silicon(IV) oxide (I4/mmm, no. 139) was studied in PBEsol, where its computed minimum direct energy gap equals 5.465 eV. As measured, SiO2 (P42/mnm) has an optical gap of 8.75 eV (single crystal, 290 K, optical absorption threshold).